Computed values

Q: What does DFT (PBEsol) give for In3GaSb2P2 (space group Cmm2) (at 4 GPa)?
A: The a-axis length is 8.372 angstrom, the cell parameter along the b axis is 8.471 angstrom, the lattice constant c is 5.987 angstrom, the density ρ is 5.629 g/cm3, the average nearest-neighbor distance is 2.487 angstrom and the minimum distance from Ga to its nearest neighbors is 2.376 angstrom.

Q: What does DFT (PBE) give for Si5C3Ge2 (space group P3m1)?
A: The ΔEf is 0.14 eV atom⁻¹.

When SnO2 (P42/mnm) is measured, the band gap is 3.8 eV (rutile, powder, UV-vis-NIR diffuse reflectance).
Q: What does DFT (PBE) give for rutile tin(IV) oxide?
A: The theoretical bandgap energy is 1.01 eV.

Task: estimate the DFT (r2SCAN) result for yttrium oxytelluride (space group I4/mmm) (-1% biaxial strain in the (001) plane).
Answer: V/N 18.9 A^3/atom

Task: estimate the DFT (PBEsol) result for Cs2RbBr3 (space group I4/mmm).
Answer: ΔEf -2.08 eV atom⁻¹

Task: estimate the PBE+D3(BJ) result for AgInOS (space group P3m1) (remark: doubtful: it includes the strain energy of another functional's geometry).
Answer: ΔEf -0.53 eV atom⁻¹

Q: What does DFT (PBE) give for RuNi (space group R-3m) (+1% biaxial strain in the (0001) plane)?
A: The a-axis length is 2.646 angstrom, the lattice constant c is 12.54 angstrom, the density ρ is 10.47 g/cm3, the average nearest-neighbor distance is 2.589 angstrom, the minimum distance from Ru to its nearest neighbors is 2.589 angstrom and the longest Ru bond length in the first coordination shell is 2.646 angstrom.

Q: What does DFT (PBEsol) give for Ti2N2O (space group Cmc2_1) (remark: without LO-TO splitting)?
A: The highest phonon wavenumber at q = 0 (without LO–TO splitting) is 870 cm-1.

Q: What does SevenNet-0 (machine-learned potential) give for LuRu3C (space group Pm-3m) (+1.2% biaxial strain in the (110) plane)?
A: The strain energy per atom is 3.139 meV atom⁻¹ and the half-trace of the in-plane stress tensor (compression negative) is 2.966 GPa.

Task: estimate the optB88-vdW result for SnGe3O8 (space group P2) (+2% uniaxial strain along [001]) (remark: doubtful).
Answer: directional harmonic mean hole mass ⟨1/mh*⟩⁻¹ 0.572 m_e

Q: What does DFT (PBEsol) give for Zr6NiZn (space group Pm-3)?
A: The V/N is 19.3 A^3/atom.

Q: What does hybrid DFT (HSE06) give for SnPtS3Se (space group P3m1) (-0.8% biaxial strain in the (0001) plane) (remark: doubtful: the step to a band edge, which was taken from another method's bands, may not hold here)?
A: The theoretical bandgap energy is 1.33 eV.

Q: What does r2SCAN+D4 give for Sb (space group Im-3m) (remark: doubtful)?
A: The relative energy vs. the R-3m polymorph is 292.4 meV atom⁻¹.

Q: What does r2SCAN+D3(BJ) give for Sc3InAl2N6 (space group Cm) (+0.75% biaxial strain in the (001) plane)?
A: The electron band mass is 0.50 m_e.

Task: estimate the AM05 result for ordered Al0.2Ga0.8P0.6As0.4 (space group R3m).
Answer: electron band mass 0.12 m_e

In the lab, MgZn2O3 (alloy, P63mc) shows a band gap of 3.99 eV (film, optical transmission).
Task: estimate the DFT (LDA) result for MgZn2O3 (space group P3m1).
Answer: theoretical smallest valence-to-conduction band gap at the same k-point 1.301 eV

Q: What does PBE0@PBE give for PbBi2SnO6 (space group R32) (at 7.5 GPa)?
A: The theoretical bandgap energy is 2.08 eV.

Task: estimate the DFT (PBE) result for ordered Mg0.2Zn0.8Se0.2Te0.8 (space group Imm2) (-1.2% uniaxial strain along [001]).
Answer: directional harmonic mean hole mass ⟨1/mh*⟩⁻¹ 0.233 m_e, strain energy per atom 0.473 meV atom⁻¹ and uniaxial stress σ (positive in tension) -0.427 GPa

Experimentally, Li (Im-3m) has a bulk modulus of 11.1 GPa (polycrystal, 295 K, ultrasonic pulse-echo).
Task: estimate the MEAM (force field) result for 9R Li (space group R-3m).
Answer: compression modulus 14 GPa

Q: What does DFT (PBE) give for NbWMo (space group P3m1) (at 4 GPa)?
A: The D(E) averaged from about 0.2 eV below to about 0.2 eV above EF is 0.484 states/eV per atom and the Fermi-surface average of vF is 7.933 10⁵ m/s.

Q: What does DFT (LDA) give for antimony(III) iodide (space group P6_3)?
A: The directional harmonic mean hole mass ⟨1/mh*⟩⁻¹ is 0.951 m_e.

Q: What does DFT (r2SCAN) give for MgCdZnTe3 (space group P3m1) (+1% biaxial strain in the (0001) plane) (remark: without LO-TO splitting)?
A: The highest phonon wavenumber at q = 0 (without LO–TO splitting) is 265 cm-1.

Experiment gives SmO (Fm-3m) at ambient pressure a volume of 15.52 Å³/atom (diffraction).
Q: What does LAK give for NaCl-type SmO (at 6 GPa)?
A: The V/N is 15.9 A^3/atom.

Q: What does DFT (PBEsol) give for neodymium orthotantalate (space group P2/c) (+2% biaxial strain in the (010) plane)?
A: The largest local magnetic moment (spin contribution) is 2.810 μ_B and the half-trace of the in-plane stress tensor (compression negative) is 5.260 GPa.

Task: estimate the GW (G0W0 from PBEsol) result for InScO3 (space group R3m).
Answer: theoretical smallest valence-to-conduction band gap at the same k-point 3.501 eV

Q: What does DFT (PBEsol) give for SnTiO2S2 (space group Cmmm)?
A: The density ρ is 4.680 g/cm3, the average nearest-neighbor distance is 2.186 angstrom, the a-axis length is 6.726 angstrom, the cell parameter along the b axis is 8.443 angstrom, the lattice constant c is 3.282 angstrom and the mean distance d_avg of the 2 nearest atoms from the Sn site is 2.169 angstrom.

Task: estimate the DFT (PBE) result for an isolated sheet of tungsten(IV) sulfide (+2% biaxial strain in its plane).
Answer: IP 5.56 eV

Q: What does DFT (r2SCAN) give for Sn2C (space group P-3m1) (remark: doubtful: it includes the strain energy of another functional's geometry)?
A: The ΔEf is 0.97 eV atom⁻¹.

When PbSe (Fm-3m) is measured, the volume is 28.45 Å³/atom (120 K, diffraction).
Q: What does DFT (PBE) give for rock-salt PbSe (space group Fm-3m)?
A: The V/N is 30.0 A^3/atom.

Q: What does DFT (PBE) give for elemental silicon-XII (-1% uniaxial strain along [0001])?
A: The strain energy per atom is 0.719 meV atom⁻¹ and the uniaxial stress σ (positive in tension) is -1.253 GPa.

Q: What does PET-OMAD-S+D3(BJ) (machine-learned potential) give for ordered W0.5Mo0.5S2 (space group P-6m2)?
A: The lowest Γ-point phonon frequency excluding acoustic modes (imaginary reported as negative) is 37.54 cm-1.

Q: What does MACE-MPA-0+D3(BJ) (machine-learned potential) give for Ga5BN6 (space group R3) (remark: without LO-TO splitting)?
A: The highest phonon wavenumber at q = 0 (without LO–TO splitting) is 737 cm-1.